[PET-OMat-S (machine-learned potential)] Co (cobalt metal) [Fm-3m, cubic]: cell volume per atom = 10.9 Å3/atom [lab value: volume = 11.13 Å³/atom (diffraction)]
[DFT (PBEsol)] WZrC2 [P-6m2, hexagonal]: cell volume per atom = 11.5 Å3/atom
[PET-OMat-S (machine-learned potential)] ordered Sn0.5Si0.25Ge0.25S2 [C2, monoclinic]: cell volume per atom = 27.0 Å3/atom
[DFT-LDA] ordered Si0.5Ge0.5 [Pmma, orthorhombic]: cell volume per atom = 20.6 Å3/atom